Simulation summary

At the DFT (PBEsol) level, the (11-20) surface of Ge3C in P-6m2 (7.2 Å film) shows an average distance from each atom to its closest neighbor of 2.095 Å, an extent of the slab's atomic coordinates along the surface normal of 7.043 Å and a minimum nearest-neighbour distance of 1.352 Å.
According to MACE-MPA-0 (machine-learned potential), the (11-20) surface of LiBiO3 in R-3c (8.1 Å film) has an E_surf of 0.85 J m-2.
Measurements on Sb2Se3 (Pnma) find a volume of 26.92 Å³/atom (diffraction). According to PBE+D4, rhombohedral Sb₂Se₃ in No. 166 has a volume per atom of 26.2 Å³/atom.
According to DFT (r2SCAN), a neutral Se vacancy (site 6 of 9) in Cd10SSe9 in P1 (40-atom cell, from the pure elements) (remark: doubtful: it includes the strain energy of another functional's geometry) has a formation enthalpy of 2.81 eV.
According to DFT (PBEsol), a sheet of PdPtBrCl₃ has an ionization potential of 6.13 eV.
At the SevenNet-l3i5 (machine-learned potential) level, Hf2Ti2VN5 in Imm2 shows a bulk modulus K of 262 GPa.
At the rev-vdW-DF2 level, Mo-site Fe (Fe_Mo) (next to 6 Se) in MoSeTe in No. 187 (site fraction 1/8) shows a substitutional energy of 2.18 eV.
According to DFT (LDA), N-site O (O_N) in Mg₂SnSiN₄ in No. 82 (site fraction 1/16) has a lattice parameter a of 4.660 Å, a cell length c of 8.862 Å, an average distance from the impurity site to its closest neighbour of 1.707 Å and a relative variation of the volume per atom of 0.772 %.